First-principles data

[SevenNet-l3i5 (machine-learned potential)] Nb5B2Si in I4/mcm: volume = 14.4 Å³ per atom
[SevenNet-l3i5 (machine-learned potential)] In3P2As in P3m1: Voigt–Reuss–Hill shear modulus = 29.19 GPa, Hill-averaged Young's modulus = 74.42 GPa, stiffness matrix element C11 = 96.52 GPa, stiffness matrix element C12 = 36.36 GPa, stiffness matrix element C13 = 31.66 GPa, stiffness matrix element C33 = 103.2 GPa
[PW91] Au₃Fe in C2/m: net magnetization = 0.77 μB/atom; vs lab value: Au3Fe (alloy, Fm-3m): saturation moment per atom = 0.725 μB
[PBE+D3(BJ)] MoReS₄ in Cm, +1% (100) biaxial strain: maximum first-shell bond length around molybdenum = 2.451 Å, (100) out-of-plane strain = -0.771 %
[vdW-DF-cx] NbTi2S6 in P-3m1, at 3 GPa: average DOS within approximately ±0.2 eV of the Fermi level = 0.361 states/eV per atom
[LDA] HfWO₅ in Pmn2₁, +1% (010) biaxial strain (remark: doubtful): E_strained − E_unstrained = 3.413 meV atom⁻¹
[PET-OMat-S (machine-learned potential)] ScBN2 in R-3m: volume = 8.4 Å³ per atom
[PBEsol] SnZn₃Hf₄O₁₂ in Im3̄, +0.8% axial strain in the [110] direction: volume = 11.8 Å³ per atom
[PBEsol] NaLiTa₂S₆ in R32, at a pressure of 15 GPa: ΔV/V = -13.43 %
[PBEsol] Sn2GeMgO4, sheet: length of lattice vector a = 4.005 Å, b-axis length = 7.062 Å, average distance from each atom to its closest neighbor = 2.025 Å, thickness excluding van der Waals radii = 2.349 Å, shortest Ge–neighbor distance in the first coordination shell = 2.004 Å, maximum first-shell bond length around germanium = 2.150 Å
[PBE] B1 indium monoselenide: volume = 26.0 Å³ per atom
[PBE0@PBE] In₂PAs in P3m1: calculated lowest direct band-gap energy E_dir = 1.379 eV